{"formula": "W3NbS7Se", "sg": "P3m1", "case": "-1% biaxial strain in the (0001) plane", "xc": "PBE+D3(BJ)", "DOS near EF (about ±0.4 eV) [states/eV per atom]": 0.191, "total energy per atom referenced to zero strain [meV/atom]": 3.342, "mean in-plane stress (negative in compression) [GPa]": -2.865}
{"formula": "rutile germanium(IV) oxide", "sg": "P42/mnm", "case": "at 12 GPa", "xc": "DFT-LDA", "atomic volume [Å³ per atom]": 8.8, "measured": "GeO2 (P42/mnm) at ambient pressure: volume 9.22 Å³/atom (diffraction)"}